DFT results

Crystal, Symmetry, Theory, Remark, Result, experiment
hexagonal chromium cobalt germanide (CrCoGe), "P6̄2m, No. 189", PBE, -, highest magnetic moment on any atom 2.54 Bohr magnetons; saturation magnetisation μ_0M_s 0.29 T; abs(P(E_F)) 19 %; energy of the lowest non-ferromagnetic order relative to the ferromagnetic state -79.8 meV per magnetic atom, -
UWC2, Pnma, r2SCAN, -, highest magnetic moment on any atom 1.01 Bohr magnetons; saturation magnetisation μ_0M_s 0.00 T; abs(P(E_F)) 0.0 %; energy of the lowest non-ferromagnetic order relative to the ferromagnetic state -7 meV per magnetic atom, -
rhombohedral Mn₂Fe₄GeSi, "R3̄m, No. 166", r2SCAN, -, highest magnetic moment on any atom 2.84 Bohr magnetons; saturation magnetisation μ_0M_s 0.00 T; abs(P(E_F)) 0.0 %; energy of the lowest non-ferromagnetic order relative to the ferromagnetic state -108 meV per magnetic atom, -
triclinic GdFe(NH₂)₆, "P1̄, No. 2", r2SCAN+rVV10, the magnetic order is undecided, highest magnetic moment on any atom 6.91 Bohr magnetons; saturation magnetisation μ_0M_s 0.08 T; energy of the lowest non-ferromagnetic order relative to the ferromagnetic state -0.2 meV per magnetic atom, -
O'3-sodium nickelate, -, r2SCAN+U, -, highest magnetic moment on any atom 0.99 Bohr magnetons; saturation magnetisation μ_0M_s 0.00 T; energy of the lowest non-ferromagnetic order relative to the ferromagnetic state -4.3 meV per magnetic atom, "ordered moment 1 μB (monoclinic Jahn-Teller distorted layered structure, powder, for Ni, neutron diffraction)"
Na3Mn2OsO6, Fddd, r2SCAN, the magnetic order is undecided, highest magnetic moment on any atom 4.08 Bohr magnetons; saturation magnetisation μ_0M_s 0.62 T; energy of the lowest non-ferromagnetic order relative to the ferromagnetic state -96 meV per magnetic atom, -
Cs2RbCrO4, P21, r2SCAN+U, the magnetic order is undecided, highest magnetic moment on any atom 0.77 Bohr magnetons; saturation magnetisation μ_0M_s 0.07 T; energy of the lowest non-ferromagnetic order relative to the ferromagnetic state 0.0 meV per magnetic atom, -
monoclinic lithium cobalt titanium oxide (Li₄CoTiO₆), "C2/m, No. 12", r2SCAN+U, -, highest magnetic moment on any atom 0.97 Bohr magnetons; saturation magnetisation μ_0M_s 0.00 T; energy of the lowest non-ferromagnetic order relative to the ferromagnetic state -8 meV per magnetic atom, -
monoclinic lithium aluminum vanadium oxide (LiAlV₄O₆), "C2/m, No. 12", PBE+U, -, highest magnetic moment on any atom 2.17 Bohr magnetons; saturation magnetisation μ_0M_s 0.00 T; energy of the lowest non-ferromagnetic order relative to the ferromagnetic state -273 meV per magnetic atom, -
monoclinic Eu₂(SO₄)F₂, "C2/c, No. 15", r2SCAN+rVV10, the magnetic order is undecided, highest magnetic moment on any atom 6.75 Bohr magnetons; saturation magnetisation μ_0M_s 1.34 T; energy of the lowest non-ferromagnetic order relative to the ferromagnetic state 0.0 meV per magnetic atom, -
monoclinic cesium sodium cerium fluoride (Cs₅Na₄Ce₃F₁₈), "Cm, No. 8", r2SCAN+U, the magnetic order is undecided, highest magnetic moment on any atom 0.93 Bohr magnetons; saturation magnetisation μ_0M_s 0.06 T; energy of the lowest non-ferromagnetic order relative to the ferromagnetic state 0.0 meV per magnetic atom, -
cubic iron cobalt gallium germanide (Fe₄Co₈GaGe₃), "Pm3̄m, No. 221", r2SCAN, -, highest magnetic moment on any atom 3.07 Bohr magnetons; saturation magnetisation μ_0M_s 1.45 T; abs(P(E_F)) 100 %; energy of the lowest non-ferromagnetic order relative to the ferromagnetic state 175 meV per magnetic atom, -